crystal & space group & system & theory & remark & result & measured \\
\hline
YSnSb$_{2}$ & P4/mmm & - & AM05 & - & electronic DOS in a window of about ±0.4 eV centered on the Fermi energy 0.508 states/eV per atom & - \\
GaS & R-3m & [1-100]–[0001] shear strain: +3.38% & TASK & - & calculated min. direct gap 2.952 eV & GaS (3-layer polytype, R-3m): band gap = 2.55 eV (film, room-temperature photoluminescence) \\
CaCdSi & F-43m & in the unit cell of CaMgSi & DFT (PBEsol) & - & calculated min. direct gap 0.825 eV & - \\
rock-salt CaO & Fm-3m & +0.8% biaxial strain in the (111) plane & DFT (PBEsol) & - & elastic strain energy 1.307 meV/atom; average in-plane normal stress (+ tensile, − compressive) 1.911 GPa & - \\
LiSr$_{4}$B$_{3}$N$_{6}$ & Im-3m & - & DFT (PBEsol) & - & calculated band gap 2.02 eV & - \\
AlNbO$_{4}$ & Pnc2 & +2.4% [100] uniaxial strain & TM & - & elastic strain energy 5.372 meV/atom; axial stress under uniaxial loading (tensile positive) 7.394 GPa & - \\
In$_{2}$Te & R-3m & 4 GPa & HISS+SOC & - & electronic DOS in a window of about ±0.2 eV centered on the Fermi energy 0.308 states/eV per atom & - \\
AuInTe$_{4}$ & C2/m & - & DFT (r2SCAN) & - & lowest zone-center optical phonon frequency (negative if imaginary) -32.78 cm^-1 & - \\
RbIrTe$_{2}$ & P6$_{3}$/mmc & - & vdW-DF3-opt2 & - & calculated band gap 0.70 eV & - \\
GeSn$_{5}$C$_{2}$ & R3m & - & HSE12s & - & calculated band gap 0.00 eV & - \\
V$_{6}$C$_{3}$N & R3 & - & DFT (LDA) & doubtful: it includes the strain energy of another functional's geometry & enthalpy of formation -0.75 eV per atom & - \\
In$_{2}$Ga$_{2}$Sb$_{3}$As & P3m1 & (0001) in-plane biaxial strain of +1.5% & r²SCAN+rVV10 & - & electronic DOS in a window of about ±0.2 eV centered on the Fermi energy 0.064 states/eV per atom & - \\
TaNi$_{2}$In & Fm-3m & - & hybrid DFT (HSE06) & - & enthalpy of formation -0.23 eV per atom & - \\
IrPtCu$_{6}$ & P4/mmm & - & DFT (r2SCAN) & - & phonon contribution to the basal-plane electrical resistivity at 300 K 8.484 μΩ-cm; c-axis electron-phonon resistivity at 300 K 7.810 μΩ-cm; electron-phonon mass enhancement parameter λ 0.232; mean free path of electrons at 300 K 12.08 nm & - \\
CsNaWCl6 & P312 & - & SevenNet-0 (machine-learned potential) & - & single-crystal elastic constant C11 13.30 GPa; single-crystal elastic constant C12 9.92 GPa; single-crystal elastic constant C13 6.92 GPa; single-crystal elastic constant C33 13.84 GPa; single-crystal elastic constant C44 4.77 GPa & - \\
Be2SSe & P-4m2 & at 8 GPa & HSE12s & - & cell volume per atom 14.4 A^3/atom & - \\